First-principles data

Ge1 Sb2 Se4 (R3m), 2D form, 2-layer by LDA (remark: doubtful) -> E_vac − EF 4.65 eV
hexagonal LaCl3 (P6_3/m) by LDA -> theoretical band-gap energy 3.99 eV; vs lab value: optical gap 6.53 eV (10 K, luminescence excitation spectrum)
Zr2N2S (P63/mmc), (11-20) surface, 7.1 Å film by PBE -> conduction band minimum below the vacuum level 3.86 eV
Br2 Cl2 Mn1 Ni1 (C2/m), 2D form, 2-layer by LDA -> net spin moment 1.17 μ_B/atom
Cs1 O4 Se1 (I4_1/amd), neutral point defect V_Cs, 24-atom simulation cell by r2SCAN -> density of electronic states g(E) within roughly 0.4 eV on either side of the Fermi level 0.963 states/eV per atom
Hf3 S4 Se2 (C2/m), 2D form, 2-layer by PBE+D3(BJ) -> theoretical smallest direct gap 0.837 eV
C1 N2 Zr3 (P-3m1), point defect Sc_Zr (next to 6 N), 1 in every 12 substituted by optB88-vdW (remark: doubtful: it includes the strain energy of another functional's geometry) -> substitution energy E_sub -0.65 eV
Au2 Fe3 Ni3 (P2/m) by LDA -> V/N 12.2 Å3/atom
Br1 I1 Pb1 (P3m1), 2D form, 3-layer by LDA (remark: doubtful) -> IP 6.14 eV
Fe1 Mn1 Ni6 (Fm-3m) by PBEsol -> density of electronic states g(E) within roughly 0.4 eV on either side of the Fermi level 0.859 states/eV per atom, spin polarization near EF -22.33 %, maximum atom-resolved spin moment 3.068 μB
Mg4ZnO5 (I4/m), In substituting for Zn, 1 in 4 by PBE -> lattice parameter a 6.837 Å, cell length c 4.305 Å, average nearest-neighbor distance at the 6-coordinate dopant site 2.247 Å, change in average atomic volume 3.415 %
B27 TiSi by LDA -> density of electronic states g(E) within roughly 0.2 eV on either side of the Fermi level 0.293 states/eV per atom